DFT results

Crystal, Symmetry, Theory, Remark, Formation energy [eV/atom], measured
PbCsI3, "Cmcm, #63", DFT-r2SCAN, -, -1.34, "PbCsI3 (Pnma): formation enthalpy = -538.9 kJ/mol, or -1.117 eV/atom (solution calorimetry in DMSO)"
C6H4BrNO, "P21, #4", HSE06+D3(BJ), doubtful: it includes the strain energy of another functional's geometry, 0.06, -
Hg2Cd2MgS5, "R3m, #160", DFT-r2SCAN, -, -0.72, -
GaIrTiBa, "F-43m, #216", DFT-HSE06, -, 0.11, -
Mg2Sc2S3Te2, P-3m1, rSCAN, doubtful: it includes the strain energy of another functional's geometry, -1.43, -
Pb2CSn, "Ama2, #40", DFT-PBEsol, -, 0.75, -
C8H6Te2, "P21/c, #14", rVV10, -, 0.15, -
BiSc4Se3, "Pmmm, #47", PET-OMat-S (machine-learned potential), -, -1.31, -